Simulation summary

[LDA] Al4PAs3 (space group #25), neutral point defect V_{Al} (next to 4 As), -2.4% biaxial (001) strain, 32-atom supercell, elemental reference states (remark: doubtful: it includes the strain energy of another functional's geometry): defect formation energy = 4.0 eV
[PBEsol] GaInN2 (space group #156): lattice constant a = 3.354 Å, lattice constant c = 5.499 Å, density = 6.589 g/cm³, mean distance to the nearest neighbour = 1.994 Å, mean distance from In to its 4 nearest neighbours = 2.119 Å
[PBE] MgZnO2 (space group #156), (11-20) slab, 6.5 Å slab: ionization potential = 5.6 eV
[rSCAN] NbTiSiGe (space group Pmmm): density of states within about 0.4 eV of the Fermi level = 0.474 states/eV per atom
[GLLB-SC] In2Ga2P3As (space group #38): calculated band gap = 1.0 eV
[PBEsol] NaCl-type gadolinium nitride, (110) slab, 10.4 Å slab: mean distance to the nearest neighbour = 2.284 Å, distance between the film's outermost nuclei = 8.568 Å, shortest distance between two atoms = 2.248 Å
[PBE0] ZnCr2O4 (zinc chromite) (space group #227), neutral point defect V_{Cr}, 28-atom host supercell (remark: not the ground state): calculated widest gap near the Fermi level = 1.629 eV, calculated gap between filled and empty levels = 1.046 eV, net spin moment of the cell = 18 μB, largest spin moment on one atom = 2.905 μB
[r2SCAN+rVV10] ZrTi3O8 (space group #8), neutral point defect O_{i}, 36-atom host supercell: calculated widest gap near the Fermi level = 2.803 eV, calculated gap between filled and empty levels = 2.803 eV
[PBE] Li2AgBr3 (space group #12), (010) slab, 18.0 Å slab: electron affinity = 3.3 eV
[PBE] TaNbN2 (space group #187), (11-20) slab, 5.9 Å slab: density of states within about 0.2 eV of the Fermi level = 0.629 states/eV per atom
[PBEsol] Hf2Zr2CN3 (space group Imm2), neutral Hf vacancy (next to 2 C and 4 N), 32-atom cell: density of states within about 0.4 eV of the Fermi level = 0.226 states/eV per atom
[LDA] HoN (space group Fm-3m), (001) surface, 4.8 Å film (remark: doubtful: it includes the strain energy of another functional's geometry): surface energy = 1.4 J/m²
[PBEsol] In4PN3 (space group P-43m), Ge substituting for P, 1 in 4 (remark: doubtful: it includes the strain energy of another functional's geometry): substitution energy = 2.1 eV
[PBE+U] CaCoSi2O6 (space group C2/c) (remark: doubtful: the run may have ended in a false, metastable or unconverged electronic or spin state): largest spin moment on one atom = 2.702 μB [experimental value: ordered moment = 3.3 μB (for Co, give or take 0.15, by neutron diffraction, on a powder)]
[PBE] HfGeTe4 (space group #36), (110) slab, 11.5 Å slab (remark: doubtful: it includes the strain energy of another functional's geometry): surface energy = 0.5 J/m²
[LAK] NaCdP (space group P63mc), neutral P interstitial, 24-atom cell, from the pure elements (remark: doubtful: it includes the strain energy of another functional's geometry): defect formation energy = 1.2 eV
[SevenNet-l3i5 (machine-learned potential)] SnGe4SiN8 (space group #12), neutral point defect V_{N} (next to 3 Ge and 1 Sn), 28-atom supercell, referenced to the pure elements: defect formation energy = 1.2 eV
[r2SCAN+rVV10] Cu (copper), (110) slab, 5.0 Å slab: calculated band gap = 0.0 eV [experimental value: bulk Cu (Fm-3m): band gap = 0 eV (a metal, no gap)]
[PET-OMat-S (machine-learned potential)] beta-tin Si (space group I41/amd): volume = 15 Å³ per atom [experimental value: Si (Fd-3m): volume = 20.02 Å³/atom (298 K, diffraction)]
[HSE06] InGaPSb (space group P3m1), (11-20) surface, 8.4 Å film: calculated band gap = 1.7 eV
[LDA] R8 germanium: density of states within about 0.4 eV of the Fermi level = 0.121 states/eV per atom
[rev-vdW-DF2] A15 niobium-germanium (space group #223), point defect As_{Ge}, 1 of 8 replaced (remark: doubtful): density of states within about 0.4 eV of the Fermi level = 0.984 states/eV per atom
[PW91] LiAg2Ga (space group #225), neutral point defect Li_{Ga}, 32-atom supercell, referenced to the pure elements (remark: doubtful: it includes the strain energy of another functional's geometry): defect formation energy = -0.1 eV
[PBEsol] Mg2CdO3 (space group #12), (100) slab, 19.8 Å slab: electron affinity = 3.0 eV